Calculated properties

## mercurous fluoride (No. 139)
rev-vdW-DF2 results
calculated energy gap: 1.6 eV

## AlInCl6 (No. 5)
r2SCAN+rVV10 results
calculated energy gap: 4.4 eV

## HfSeS2 (No. 6)
HSE06 with spin-orbit coupling results
calculated energy gap: 1.1 eV

## double perovskite CaBa2TeO6
hybrid DFT (HSE06) results
calculated energy gap: 5.2 eV

## KSn2F5 (I4/mmm), start: r²SCAN
GW (G0W0@r2SCAN) results
calculated energy gap: 5.6 eV

## CaZnSe4C4N4 (No. 2)
hybrid DFT (HSE06) results
calculated energy gap: 4.1 eV

## MgRbSF (No. 186), start: r²SCAN
GW (G0W0@r2SCAN) results
calculated energy gap: 6.0 eV

## NiLuAs (No. 189)
DFT (r2SCAN) results
calculated energy gap: 0.0 eV

## vanadium oxydibromide (No. 71)
hybrid DFT (HSE06) results
calculated energy gap: 1.5 eV

## RbAt (Fm-3m)
hybrid DFT (HSE06) results
calculated energy gap: 4.0 eV

## AgCu4Ti (No. 216)
DFT (r2SCAN) results
calculated energy gap: 0.0 eV

## ScSbCl6 (No. 146)
hybrid DFT (HSE06) results
calculated energy gap: 4.3 eV

## sodium bismuth sulfide (No. 166)
r2SCAN+rVV10 results
calculated energy gap: 1.8 eV
experimental value: NaBiS2 (alloy, Fm-3m): band gap 1.4 eV (nanostructure, optical absorption)

## sodium niobate (No. 167)
r2SCAN+rVV10 results
calculated energy gap: 2.5 eV
experimental value: NaNbO3 (Pbcm): band gap 3.4 eV (photoconductivity)

## CuKP2Se5 (No. 14)
hybrid DFT (HSE06) results
calculated energy gap: 2.3 eV

## potassium difluoroiodate (No. 29)
hybrid DFT (HSE06) results
calculated energy gap: 5.7 eV